Computed values

[SevenNet-l3i5 (machine-learned potential)] monoclinic MgCdZnO3 in Cm, -3% biaxial strain in the (001) plane: V/N = 13.4 A^3/atom
[DFT (PBE)] orthorhombic HfTaSi2 in Cmmm: V/N = 16.7 A^3/atom
[DFT (PBEsol)] orthorhombic LiInHf2O6 in Pmm2, at 3 GPa: V/N = 13.5 A^3/atom
[DFT (PBEsol)] tetragonal CeRu2Si2 in I4/mmm: V/N = 16.6 A^3/atom [lab value: volume 17.15 Å³/atom (diffraction)]
[r2SCAN meta-GGA] orthorhombic ordered AlTa0.5Nb0.5O4 in Immm: V/N = 10.3 A^3/atom
[PET-OMAD-S (machine-learned potential)] rhombohedral ordered Sc0.8In0.2N in R-3m, -0.5% uniaxial strain along [11-20]: V/N = 11.4 A^3/atom
[DFT (PBE)] Hf2InC MAX phase in P63/mmc: V/N = 17.8 A^3/atom
[DFT-LDA] hexagonal ordered WS0.5Se1.5 in P-6m2, -1% uniaxial strain along [11-20]: V/N = 18.7 A^3/atom
[SCAN] cubic hafnium dioxide in Fm-3m: V/N = 10.7 A^3/atom [lab value: volume 11.15 Å³/atom (diffraction)]
[DFT (PBE)] hexagonal LiScS2 in P-6m2: V/N = 21.1 A^3/atom
[DFT (PBE)] orthorhombic ordered Ge0.375Si0.625 in Amm2, +1% biaxial strain in the (100) plane: V/N = 22.0 A^3/atom
[MACE-MPA-0+D3(BJ) (machine-learned potential)] rhombohedral BaAl2HfO6 in R32: V/N = 11.0 A^3/atom
[DFT (PBEsol)] rhombohedral LiLa2FeO6 in R-3, +2.4% biaxial strain in the (0001) plane: V/N = 11.3 A^3/atom
[DFT (PBEsol)] monoclinic Zn3Sb2O8 in P21/c: V/N = 13.4 A^3/atom
[DFT-LDA] tetragonal ordered PbSnTe0.5S0.5Se in P4/mmm, -0.75% biaxial strain in the (100) plane: V/N = 26.8 A^3/atom
[SevenNet-0 (machine-learned potential)] cubic LaSnRuTiO6 in F-43m: V/N = 12.4 A^3/atom